First-principles data

Within PET-MAD-S 1.6 (machine-learned potential), ordered W$_{0.25}$Mo$_{0.75}$N (P2/m) is found to have a mean atomic volume of 10.0 Å³/atom.

NbReS$_8$Sn$_2$ (Pmm2) was studied in LDA (remark: doubtful: it includes the strain energy of another functional's geometry), where its E$_f$ equals -0.51 eV atom⁻¹.

Within PBEsol, RuNi3 (Pmmn) is found to have a maximum first-shell Ru–neighbour separation r$_{max}$ of 2.517 Å.

Within r2SCAN, Ge$_2$O$_8$SiSn (C2/m) (+1% (001) biaxial strain) is found to have a mean atomic volume of 9.7 Å³/atom.

Within PBEsol, alpha-Mg3Bi2 (P-3m1) is found to have a crystallographic density D$_x$ of 5.918 g/cm^3, a mean nearest-neighbour distance of 2.957 Å, an a-axis length of 4.662 Å, a c-axis lattice parameter of 7.317 Å and a mean Bi-site bond distance (CN = 7) of 3.019 Å. As measured, it has a density of 5.95 g/cm³ and a = 4.666, c = 7.401 Å (D5_2 (La2O3 type)).

CoRu (R-3m) was studied in r2SCAN (remark: not the ground state), where its density of states within about 0.2 eV of the Fermi energy equals 1.274 states/eV per atom, its mean Fermi speed equals 4.063 10⁵ m/s, its spin polarisation near the Fermi level equals -14.30 % and its max. atomic spin moment m$_s$ equals 1.806 μ_B.

CuCNS (P63mc) was studied in PET-MAD-S 1.6 (machine-learned potential) (remark: without LO-TO splitting), where its highest optical phonon frequency at Γ equals 2005 cm^-1. When CuCNS (3-layer polytype, R3m) is measured, the highest zone-centre phonon is 2173 cm⁻¹ (powder, Raman).

Within SevenNet-l3i5 (machine-learned potential), Al$_2$O$_6$ScY (Imm2) (remark: without LO-TO splitting) is found to have a highest optical phonon frequency at Γ of 725 cm^-1.

Ge$_3$N$_8$SiSn$_2$ (Cm) (+1.5% (001) biaxial strain) was studied in PBEsol, where its lowest optical phonon frequency at Γ (imaginary shown as negative) equals 121.0 cm^-1.

CdCl2-type Cl$_2$Co ([11-20] axis strained uniaxially by -0.8%) was studied in rVV10, where its c-axis lattice parameter equals 17.08 Å, its crystallographic density D$_x$ equals 3.464 g/cm^3, its mean nearest-neighbour distance equals 2.449 Å, its shortest bond length from Cl to its first coordination sphere equals 2.449 Å, its maximum first-shell Cl–neighbour separation r$_{max}$ equals 2.461 Å and its mean transverse strain ε$_{trans}$ equals 0.250 %. As measured, unstrained Cl2Co (CdCl2 type, R-3m) has c = 17.43 Å. As measured, unstrained Cl2Co (R-3m) has a density of 3.37 g/cm³ (298 K).

Within MACE-MPA-0 (machine-learned potential), Ge$_7$Ir$_7$PtSi (Cm) is found to have a lowest optical phonon frequency at Γ (imaginary shown as negative) of 36.80 cm^-1.

Rb2PdC2 (P-3m1) was studied in PBEsol+SOC (remark: doubtful), where its harmonic average of the effective mass of holes over crystal directions equals 0.632 m_e.

LiPtGa2 (Fm-3m) was studied in PBE, where its lowest optical phonon frequency at Γ (imaginary shown as negative) equals 125.1 cm^-1.

AgCrCsO$_3$ (C2/c) was studied in PBE+U, where its mean atomic volume equals 19.6 Å³/atom.

ordered PbS$_{0.25}$Se$_{0.75}$ (Pmm2) (Pm starting geometry) was studied in GFN1-xTB (tight binding), where its energy relative to the Pmm2 phase equals 0.00 meV/atom.

ordered Mg$_2$Si$_{0.5}$Ge$_{0.5}$ (P4/mmm) was studied in PBEsol, where its a-axis length equals 4.489 Å, its c-axis lattice parameter equals 6.328 Å, its crystallographic density D$_x$ equals 2.578 g/cm^3 and its mean nearest-neighbour distance equals 2.744 Å.

Within HSE06, C$_2$SiTi (P3m1) (+1% (0001) biaxial strain) is found to have a calculated minimum direct band gap of 2.260 eV.

rock-salt LiBr (Fm-3m) was studied in PBE (remark: without LO-TO splitting), where its highest optical phonon frequency at Γ equals 141 cm^-1. In the lab, LiBr (Fm-3m) shows a highest zone-centre phonon of 171 cm⁻¹ (film, 295 K, far-infrared transmission minimum).

Within r2SCAN, CCd$_2$PY (P4mm) (remark: doubtful) is found to have a c-axis lattice parameter of 5.786 Å and a mean Cd-site bond distance (CN = 2) of 2.215 Å.

CoF$_6$Rb$_3$ (I4/mmm) was studied in PBE, where its max. atomic spin moment m$_s$ equals 3.197 μ_B.

Within PET-OMat-S+D3(BJ) (machine-learned potential), Al4SbPS3 (P-6m2) (at 8 GPa) is found to have a mean atomic volume of 18.5 Å³/atom.

Within RPBE, Fe$_2$O$_6$Rb (Fd-3m) (at the lattice parameters of RbOs$_2$O$_6$) is found to have a density of states within about 0.4 eV of the Fermi energy of 0.408 states/eV per atom, a spin polarisation near the Fermi level of -68.96 % and a max. atomic spin moment m$_s$ of 2.238 μ_B.

Within PET-OMAD-S (machine-learned potential), ordered In$_{1.25}$Ga$_{0.75}$O$_3$ (P1) ((001) biaxial strain, ε$_∥$ = +2%, ε$_⊥$ = 0) is found to have an elastic strain energy of 10.51 meV/atom and a mean in-plane stress σ$_∥$ (positive = tensile) of 7.161 GPa.

CoMnNi$_5$Pt (Pmmm) (-1.5% (001) biaxial strain) was studied in PBE, where its magnetic moment equals 1.03 μB/atom.